Computed values

formula, symmetry, case, theory, remark, result, experiment
WCd2ZnN4, Pc, "+1.5% biaxial strain in the (001) plane, other dimensions held", r²SCAN, doubtful, ΔE vs. the undeformed cell 5.707 meV atom⁻¹, -
Al6P2As3Sb, P3m1, -, GGA-PBEsol, -, ΔEf -0.2 eV atom⁻¹, -
H4FeO2Cl2, C2/m, +0.5% biaxial strain in the (010) plane, GGA-PBEsol, -, mean atomic volume 12 Å³ per atom, unstrained H4FeO2Cl2 (C2/m): volume = 12.57 Å³/atom (diffraction)
TlSbO3, R-3, -, GGA-PBE, -, crystallographic density Dx 6.137 g/cm3; average nearest-neighbor distance 2.136 angstrom; lattice constant a 5.406 angstrom; unit-cell edge length c 24.00 angstrom; mean distance between the thallium site and the 3 closest atoms 2.570 angstrom, "a = 5.315, c = 21.514 Å (powder, X-ray diffraction)"
SnHfO4, P21/c, -, MACE-MPA-0+D3(BJ) (machine-learned potential), -, ΔEf -2.8 eV atom⁻¹, -
FeSe (iron selenide), -, 2D form, r²SCAN, doubtful, mean density of states in a window of roughly ±0.2 eV centred on EF 0.660 states/eV per atom, -
CdHg4S5, I-4m2, -, MACE-MPA-0+D3(BJ) (machine-learned potential), -, Hill shear modulus 12.77 GPa; isotropic Young's modulus in the Voigt–Reuss–Hill (VRH) scheme 35.58 GPa; elastic stiffness constant C11 80.09 GPa; elastic stiffness constant C12 35.37 GPa; elastic stiffness constant C13 51.79 GPa; elastic stiffness constant C33 62.45 GPa, -
BeZrSi, P63/mmc, +1.5% biaxial strain in the (10-10) plane, revTPSS, -, computed energy gap 0.0 eV, -
TiVSi, R3m, at 6 GPa, GGA-PBEsol, -, lattice constant a 6.786 angstrom; unit-cell edge length c 13.26 angstrom; crystallographic density Dx 4.782 g/cm3; average nearest-neighbor distance 2.390 angstrom; shortest bond length from Ti to its first coordination sphere 2.403 angstrom; maximum first-shell bond length around titanium 2.759 angstrom, -
rocksalt indium nitride, -, -, GGA-PBEsol, -, θD from the mean sound velocity 499.3 K, InN (P63mc): Debye temperature = 660 K (298 K)
ordered GaP0.5As0.5, Pmn21, -1% biaxial strain in the (001) plane, r²SCAN, doubtful, conduction-band effective mass 0.18 m₀, -
Ga2InP3, Imm2, +1% biaxial strain in the (001) plane, GFN1-xTB (tight binding), -, mean atomic volume 24 Å³ per atom, -
ordered Hf0.5Zr0.5MoSi, Pmc21, -, PET-OMat-S (machine-learned potential), without LO-TO splitting, maximum zone-center phonon frequency (no LO-TO splitting) 392 cm^-1, -
alpha-quartz silica, -, -1.2% biaxial strain in the (0001) plane, non-SCC DFTB (tight binding), -, "ΔE vs. the undeformed cell 0.857 meV atom⁻¹; average in-plane normal stress (+ tensile, − compressive) -0.958 GPa", -
Li2HOCl, Pnma, -1.2% biaxial strain in the (001) plane, HSE06@PBE, -, computed lowest direct bandgap 7.013 eV, -
chalcopyrite silver aluminum telluride, -, -, r²SCAN, -, mean atomic volume 31 Å³ per atom, volume = 29.31 Å³/atom (diffraction)
ordered YAl0.5In0.5N2, Cm, -, PET-OMAD-S+D3(BJ) (machine-learned potential), -, ΔEf -1.2 eV atom⁻¹, -
ordered W0.5Mo0.5O3, P4/mmm, at 10 GPa, GGA-PBE, -, ΔV/V -4.097 %, -
ZnK6S4, P63mc, -, GGA-PBEsol, -, conduction-band effective mass 0.35 m₀, -
NiAs-type magnesium sulfide, -, -, AM05, -, mean atomic volume 18 Å³ per atom, MgS (Fm-3m): volume = 17.61 Å³/atom (diffraction)
ordered Mg0.5Zn0.5Cl2, C2/m, +1.2% biaxial strain in the (100) plane, PBE+D3(BJ), -, maximum first-shell bond length around magnesium 2.510 angstrom; lattice strain Δd/d0 of the (100) planes -0.768 %, -
Fe3Pd3CoMn, P-4m2, -, SevenNet-l3i5 (machine-learned potential), -, wavenumber of the lowest-lying optical phonon at the Brillouin zone centre (negative if imaginary) 50.96 cm^-1, -
In4Y3N7, C2/m, -, r²SCAN, -, mean distance between the indium site and the 6 closest atoms 2.374 angstrom, -
Y6Co5In2Ga15, C2/m, -, GGA-PBE, -, lattice constant a 15.63 angstrom; cell parameter along the b axis 4.238 angstrom; unit-cell edge length c 15.57 angstrom; conventional unit-cell parameter β 102.8 degrees, -